Q: What does HSE06@PBE give for BaSrO2 in P-6m2?
A: The computed largest eigenvalue gap in the neighborhood of the Fermi level is 4.273 eV and the computed HOMO-LUMO gap is 4.273 eV.

Q: What does MACE-MPA-0 (machine-learned potential) give for the (001) surface of MgY6Ru5 in Immm (21.6 Å film)?
A: The E_surf is 1.27 J/m2.

Task: estimate the r2SCAN+rVV10 result for LuNi in Pnma.
Answer: ΔHf -0.46 eV per atom
In experiments on it, the formation enthalpy is -95 kJ/mol (give or take 0.023, by high-temperature direct synthesis calorimetry).

Q: What does r2SCAN give for the (010) Na2TlAs surface in P21/m (4.5 Å film)?
A: The IP is 2.85 eV.